{"compound": "BiCuOSe", "space_group": "P4/nmm", "method": "B3LYP", "calculated direct gap E_g^dir [eV]": 1.38}
{"compound": "CdI2-type MgI2", "space_group": "P-3m1", "method": "HSE06", "calculated direct gap E_g^dir [eV]": 4.78}
{"compound": "TbScO3", "space_group": "Pnma", "system": "on the r2SCAN structure", "method": "B3LYP", "remark": "4f levels left out", "calculated direct gap E_g^dir [eV]": 6.59, "observed": "TbScO3 (Pnma): optical gap 5.61 eV (extrapolated as a direct edge, at an unstated temperature, by spectroscopic ellipsometry, on a film)"}
{"compound": "silver orthomolybdate", "space_group": "Fd-3m, #227", "method": "HSE06", "calculated direct gap E_g^dir [eV]": 3.65, "observed": "optical gap 3.38 eV (the highest of five samples, the lowest being 3.30 eV, at an unstated temperature, by diffuse reflectance, on a powder)"}
{"compound": "BaHgS2", "space_group": "Pmc21", "system": "on the r2SCAN+rVV10 structure", "method": "G0W0 from PBE", "calculated direct gap E_g^dir [eV]": 2.08}
{"compound": "potassium triniobate", "space_group": "Cmcm, #63", "method": "LDA", "calculated direct gap E_g^dir [eV]": 2.69}
{"compound": "pseudobrookite magnesium dititanate", "method": "revPBE", "calculated direct gap E_g^dir [eV]": 2.85, "observed": "band gap 3.4 eV (pseudobrookite)"}
{"compound": "K4Ge(P2S6)2", "space_group": "C2/c, #15", "method": "rev-vdW-DF2", "calculated direct gap E_g^dir [eV]": 1.95}
{"compound": "h-yttrium manganate", "space_group": "P6_3cm, #185", "method": "revTPSS", "calculated direct gap E_g^dir [eV]": 0.65, "observed": "optical gap 1.35 eV (powder, absorption edge)"}
{"compound": "sillenite-type bismuth silicon oxide", "method": "B3LYP", "calculated direct gap E_g^dir [eV]": 4.30}
{"compound": "CsCdInTe3", "space_group": "C2/c, #15", "method": "AM05", "calculated direct gap E_g^dir [eV]": 1.29, "observed": "band gap 1.78 eV (direct)"}
{"compound": "CuFeSe2", "space_group": "P-42m", "method": "r2SCANh", "calculated direct gap E_g^dir [eV]": 1.46}
{"compound": "dilithium metasilicate", "space_group": "Cmc2_1, #36", "system": "geometry optimized with r2SCAN", "method": "PBE0", "calculated direct gap E_g^dir [eV]": 8.25}
{"compound": "tetragonal strontium molybdate(VI)", "method": "rVV10", "calculated direct gap E_g^dir [eV]": 3.56}
{"compound": "dimorphite (As4S3)", "space_group": "Pnma", "method": "PBE0", "remark": "it relaxed far from the starting structure", "calculated direct gap E_g^dir [eV]": 3.98}
{"compound": "BaLa2ZnO5", "space_group": "I4/mcm", "method": "PBE0", "calculated direct gap E_g^dir [eV]": 5.68}
{"compound": "InGaO3 II", "method": "rVV10", "calculated direct gap E_g^dir [eV]": 1.32, "observed": "InGaO3 (β-Ga2O3 type, C2/m): band gap 3.3 eV (approximate)"}
{"compound": "B1 sodium bromide", "system": "cell and ions relaxed in r2SCAN+rVV10", "method": "G0W0 from r2SCAN", "calculated direct gap E_g^dir [eV]": 7.30, "observed": "band gap 7.4 eV"}
{"compound": "thallium monochloride", "space_group": "Pm-3m, #221", "system": "cell and ions relaxed in r2SCAN+rVV10", "method": "HSE06 with spin-orbit coupling", "calculated direct gap E_g^dir [eV]": 2.56, "observed": "smallest direct gap 3.41 eV (CsCl structure, 4.2 K, X6+ to X6-)"}
{"compound": "CaZn2P2", "space_group": "P-3m1", "method": "HSE06", "calculated direct gap E_g^dir [eV]": 1.87}
{"compound": "Cs2AgBiBr6", "space_group": "Fm-3m", "system": "on the r2SCAN+rVV10 structure", "method": "HSE06", "calculated direct gap E_g^dir [eV]": 3.20, "observed": "Cs2AgBiBr6 (Fm-3m): smallest direct gap 2.5 eV (film, optical absorption)"}
{"compound": "cubic BAs", "space_group": "F-43m", "method": "HSE06", "calculated direct gap E_g^dir [eV]": 4.12, "observed": "smallest direct gap 4.12 eV (298 K, ellipsometry)"}
{"compound": "Nd4InSbS9", "space_group": "P4_32_12, #96", "method": "LAK", "remark": "4f levels left out", "calculated direct gap E_g^dir [eV]": 2.89}
{"compound": "molybdenum(III) bromide", "space_group": "Pmmn, #59", "method": "r2SCAN+rVV10", "calculated direct gap E_g^dir [eV]": 1.92}
{"compound": "Sr2CaWO6", "space_group": "P2_1/c, #14", "method": "BLYP", "calculated direct gap E_g^dir [eV]": 3.13, "observed": "band gap 3.51 eV (double perovskite, powder, optical gap quoted from earlier work)"}
{"compound": "Hg7InS6Cl5", "space_group": "P-1", "method": "PBEsol", "calculated direct gap E_g^dir [eV]": 1.56}
{"compound": "hexagonal perovskite Ba5Nb4O15", "method": "HSE06", "calculated direct gap E_g^dir [eV]": 4.27, "observed": "smallest direct gap 3.9 eV (powder, diffuse reflectance)"}
{"compound": "rocksalt sodium fluoride", "space_group": "Fm-3m, #225", "system": "geometry optimized with r2SCAN", "method": "r2SCAN0", "calculated direct gap E_g^dir [eV]": 9.92, "observed": "band gap 11.6 eV (NaCl structure)"}
{"compound": "caustic potash", "space_group": "P2_1/c, #14", "method": "HSE06", "calculated direct gap E_g^dir [eV]": 5.48}
{"compound": "thallium vanadium sulfide", "space_group": "I-43m, #217", "method": "HSE06, corrected for spin-orbit coupling", "calculated direct gap E_g^dir [eV]": 2.65, "observed": "band gap 1.76 eV (cubic, photoconductivity)"}
{"compound": "red bronze KMo3O9", "system": "geometry optimized with r2SCAN", "method": "evGW0", "calculated direct gap E_g^dir [eV]": 1.57}
{"compound": "BaSn2S5", "space_group": "Pccn, #56", "system": "cell and ions relaxed in r2SCAN+rVV10", "method": "HISS", "calculated direct gap E_g^dir [eV]": 2.97}